beta-indium monoselenide, at 2 GPa; PBE+D4; bulk modulus: 41 GPa [expt.: InSe (3-layer polytype, R3m) at ambient pressure: bulk modulus = 35 GPa (ultrasonic measurement)]
LuZnAlC2 in P-4m2; PET-OMAD-S (machine-learned potential); bulk modulus: 134 GPa
ZrTa3Si4 in Pmm2; PET-OMAD-S (machine-learned potential); bulk modulus: 164 GPa
double perovskite LiSr2ReO6 in Fm-3m; DFT (PBEsol); bulk modulus: 104 GPa
AlW2 in Fmmm; EAM (force field) (remark: doubtful: it relaxed to a cell whose proportions differ from the given one's by over 8%); bulk modulus: 149 GPa
LiCrAsCl in P3m1; MACE-MPA-0 (machine-learned potential); bulk modulus: 41 GPa
Li3Ag in I4/mmm; DFT (PBE); bulk modulus: 26 GPa
PbB2GeO6 in R-3; MACE-MPA-0 (machine-learned potential); bulk modulus: 120 GPa
PtNiAl4 in I422; RPBE; bulk modulus: 125 GPa
MgAl2TiO6 in P4/mmm; MACE-MPA-0 (machine-learned potential); bulk modulus: 192 GPa
InGaAl2Sb4 in P3m1; PET-MAD-S 1.6 (machine-learned potential); bulk modulus: 48 GPa
SiGe in P63/mmc; PET-MAD-S 1.6 (machine-learned potential); bulk modulus: 84 GPa
zinc-blende GaP in F-43m; PBE+rVV10L; bulk modulus: 80 GPa [expt.: bulk modulus = 89.3 GPa]
B2 RuGa in Pm-3m; DFT (PBEsol); bulk modulus: 228 GPa
cobalt aluminide (CoAl) in P213; PET-OMAD-S (machine-learned potential); bulk modulus: 173 GPa [expt.: CoAl (CsCl type, Pm-3m): bulk modulus = 162 GPa]
Zn5HgTe6 in P3m1; PET-OMat-S (machine-learned potential); bulk modulus: 40 GPa